Hg2STe [P4/mmm], on the lattice of Eu2STe by WC => average DOS within approximately ±0.2 eV of the Fermi level 0.675 states/eV per atom, ⟨v_F⟩ 4.926 10⁵ m/s
AlB2-type titanium diboride [P6/mmm] by DFT (r2SCAN) => lowest optical-branch frequency at the BZ center (negative for an imaginary mode) 518.7 cm⁻¹
ZrWS2 [Pmm2], -2% uniaxial strain along [010] by rev-vdW-DF2 (remark: doubtful) => elastic strain energy 5.019 meV/atom
CdZnSe2 [P63mc] by HSE06@PBE => calculated E_g^dir 1.613 eV; vs observed: CdZnSe2 (alloy, F-43m): band gap = 2.1 eV (experimental value quoted from Adachi's 2009 compilation)
ThSbSe [P4/nmm] by r2SCAN+SOC => mean atomic volume 27 Å³/atom
BaSrRu2O6 [P4/mmm], -4.5% biaxial strain in the (001) plane, other dimensions held by WC => calculated band-gap energy 0.0 eV
CrPbO4 [Cmmm], +0.5% biaxial strain in the (001) plane by DFT (PBEsol) => longest Pb bond length in the first coordination shell 2.221 Å, lattice strain perpendicular to the (001) planes -0.370 %
TiTa2NbO8 [C2/m] by DFT (PBE) => average DOS within approximately ±0.4 eV of the Fermi level 0.552 states/eV per atom